Calculated properties

FeThI5Br (space group #9) was studied in r2SCAN+U, where its volume equals 43 Å³ per atom.
Within r2SCAN+rVV10, Cu2Cd3Se4 (space group #115) is found to have a calculated band gap of 0.0 eV.
LiFeSi2O6 (space group #15) was studied in r²SCAN, where its calculated band gap equals 2.1 eV.
Within HSE, K2PdBr4 (space group P4/mmm) is found to have a calculated band gap of 2.5 eV. Experimentally, it has an optical gap of 1.82 eV (single crystal, 8 K, optical absorption).
anti-CdCl2-type Cs2O was studied in r²SCAN, where its formation energy equals -1.1 eV per atom. Experiment gives Cs2O (R-3m) a formation enthalpy of -346 kJ/mol (hexagonal, 298 K).
RbAg3S2 (space group P-3m1) was studied in HSE, where its calculated least direct gap equals 3.10 eV.
IrAsP (space group #14) was studied in r²SCAN, where its volume equals 16 Å³ per atom.
Pb (space group Im-3m) was studied in r²SCAN, where its density equals 11.11 g/cm³, its energy above competing phases equals 42 meV/atom, its cohesive energy equals 2.78 eV/atom and its states at Fermi level equals 0.58 per eV per atom. In the lab, Pb (Fm-3m) shows a density of 11.35 g/cm³ (at STP) and a cohesive energy of 2.02 eV per atom (heat of atomization).
TaWC (space group #156) was studied in GGA-PBE, where its formation energy equals -0.3 eV per atom.
Within r²SCAN, BaSrHf2O6 (space group #63) is found to have a net magnetic moment of 0.0 μB per atom.
KNbTeO6 (space group #62) was studied in r2SCANh, where its formation energy equals -2.0 eV per atom.
Ag3PS4 (space group #31) was studied in HSE, where its calculated band gap equals 2.3 eV. Experiment gives it a band gap of 2.43 eV (powder, diffuse reflectance).
Within r2SCAN+rVV10, La3OsI3 (space group P21/m) is found to have a calculated band gap of 0.1 eV.
Within GGA-PBEsol, LiRhGe (space group #129) is found to have a rise of pressure for each kelvin at fixed volume and 300 K by PBEsol of 2.39 MPa/K.
PtSnBr4Cl2 (space group #1) was studied in rev-vdW-DF2, where its calculated band gap equals 1.0 eV.
Within r²SCAN, Cu6TaNbS8 (space group #216) is found to have a density of 4.58 g/cm³, an energy above competing phases of 0 meV/atom and a cohesive energy of 4.56 eV/atom.
Within r²SCAN, TiPtSi (space group #62) is found to have a density of 10.17 g/cm³, a cohesive energy of 6.08 eV/atom and a states at Fermi level of 0.14 per eV per atom.
Fe2(NH3)2O3 (space group #2) was studied in r2SCAN+rVV10, where its largest atomic moment equals 3.41 μB, its magnetisation equals 0.00 T and its lead of parallel spins over the best other order equals -446 meV per magnetic atom.
CsFeCrO4 (space group #159) was studied in GGA-PBE, where its formation energy equals -1.7 eV per atom.
Within r²SCAN, FeReO5 (space group P4/n) is found to have a density of 5.91 g/cm³, an energy above competing phases of 115 meV/atom and a cohesive energy of 5.34 eV/atom.
Within r2SCAN+rVV10, Cs2CaMgCl6 (space group Fm-3m) is found to have a density of 3.22 g/cm³, an energy above competing phases of -2 meV/atom and a cohesive energy of 3.87 eV/atom.
Within GGA-PBE, YTaWB6 (space group P6mm) is found to have a volume of 10 Å³ per atom.
L10 VRh was studied in r²SCAN, where its volume equals 13 Å³ per atom. Experiment gives it a volume of 13.58 Å³/atom (diffraction).
Within r²SCAN, NaLiAl2S4 (space group #7) is found to have a density of 2.04 g/cm³, an energy above competing phases of 15 meV/atom and a cohesive energy of 4.14 eV/atom.